First-principles data

HfZrSi2O8 in I-4m2 / DFT-PBE / volume per atom 11.1 Å^3/atom
RhPb2 in I4/mcm, (101) surface, 11.2 Å film / DFT-PBE / surface energy per unit area 0.55 J m⁻²
tetragonal BeFeNi$_{2}$ in No. 123, (110) facet, 7.2 Å thick / DFT-PBE / work function 4.76 eV
NaLiNb2Br12 in Pc, sheet, 2 layers / PBE+D3(BJ) / theoretical minimum direct band gap 1.395 eV
rhombohedral MgGePAs in No. 160, (11$\bar{2}$0) facet, 6.0 Å thick / PBE+D3 / electronic DOS in a window of about ±0.2 eV centered on the Fermi energy 0.503 states/eV per atom
trigonal ordered Al$_{0.5}$Ga$_{0.5}$Te$_{0.5}$Se$_{0.25}$S$_{0.25}$ in No. 156 / PBE+D3(BJ) / mass density 4.367 g/cm3 / average nearest-neighbor distance ⟨d$_{NN}$⟩ 2.514 Å / lattice parameter a 3.880 Å / unit cell dimension c 16.32 Å / Ga–neighbour distance averaged over the 4 closest atoms 2.484 Å / Al–neighbour distance averaged over the 4 closest atoms 2.588 Å
monoclinic Hg$_{2}$ZnTe$_{3}$ in No. 5, Zn$_{\mathrm{Hg}}^{0}$ center, 24 atoms per supercell / HSE06@PBE / theoretical largest E$_{g}$ near the Fermi energy 0.860 eV / theoretical electronic gap between occupied and empty levels 0.860 eV
L12 LaTl3 in Pm-3m, Hg substituting for Tl, 1 in 24 / vdW-DF-cx (remark: doubtful: it includes the strain energy of another functional's geometry) / substitution energy -0.24 eV
tiemannite (mercuric selenide) / DFT-PBE / volume per atom 30.7 Å^3/atom [measured: volume = 28.15 Å³/atom (diffraction)]
rhombohedral ordered Sn$_{0.5}$Ge$_{0.5}$Se$_{0.5}$Te$_{0.5}$ in No. 160, (11$\bar{2}$0) facet, 6.3 Å thick / HSE03 / theoretical minimum direct band gap 0.776 eV
orthorhombic nickel diantimonide in No. 58, (010) facet, 12.7 Å thick / DFT-r2SCAN / work function 4.64 eV
rhombohedral ordered In$_{0.25}$Ga$_{0.25}$Al$_{0.5}$P in No. 160 / PET-OMAD-S (machine-learned potential) / bulk elastic modulus 76 GPa
monoclinic TiTaS$_{2}$Te$_{2}$ in No. 12, 2D form, thickness 1 layer / PBE+D3(BJ) / electronic DOS in a window of about ±0.2 eV centered on the Fermi energy 0.597 states/eV per atom
chalcopyrite copper aluminum sulfide, (110) facet, 7.5 Å thick / MACE-MPA-0 (machine-learned potential) / surface energy per unit area 0.51 J m⁻²
tetragonal zirconium oxide in No. 137, (100) facet, 7.2 Å thick / DFT-PBEsol / surface energy per unit area 1.11 J m⁻² [measured: ZrO2 (tetragonal, P42/nmc): mean surface energy = 0.9 J/m² (powder, nanostructure, surface enthalpy, nanocrystalline, area from XRD crystallite size, oxide melt solution calorimetry)]
tetragonal barium manganese arsenide in No. 139, (101) facet, 3.7 Å thick / AM05 (remark: not the ground state) / electronic DOS in a window of about ±0.2 eV centered on the Fermi energy 0.772 states/eV per atom / spin polarization around the Fermi energy -22.40 % / largest atomic spin magnetic moment 3.290 μB
Li2CuO2 in Immm, neutral Li interstitial, 25-atom cell / DFT-PBE / maximum host-atom displacement 0.260 Å
rhombohedral InBPSb in No. 160, V$_{\mathrm{B}}^{0}$ center, 28 atoms per supercell / PW91 / theoretical largest E$_{g}$ near the Fermi energy 0.242 eV / theoretical electronic gap between occupied and empty levels 0.000 eV
face-centered cubic iridium, (110) facet, 4.1 Å thick / PET-MAD-S 1.6 (machine-learned potential) / surface energy per unit area 2.93 J m⁻²
LiSr2CoN2 in P42/mnm, Na substituting for Li, 1 in 4 / DFT-PBE / total spin moment m$_{s}$ of the cell 8 μB / largest atomic spin magnetic moment 1.499 μB
orthorhombic FePtNi$_{2}$ in No. 47, (110) facet, 8.4 Å thick / DFT-r2SCAN / work function 5.11 eV
tetragonal ordered Sn$_{0.5}$Ge$_{0.5}$O$_{2}$ in No. 88, (001) facet, 8.2 Å thick / HSE06@PBE / theoretical minimum direct band gap 2.674 eV
zincblende gallium(III) arsenide in No. 216, (110) facet, 6.1 Å thick / DFT-PBE / ionization energy 5.00 eV [measured: ionisation energy = 5.56 eV ((110) face)]
orthorhombic ordered Mg$_{0.25}$Cd$_{0.5}$Zn$_{0.25}$O in No. 47 / DFT-PBEsol (remark: doubtful: the cell and its end members may not have kept one structure) / excess enthalpy over a mechanical mixture of Pmmm Mg$_{3}$ZnO$_{4}$ and Pmmm Cd$_{3}$ZnO$_{4}$ 89.45 meV per atom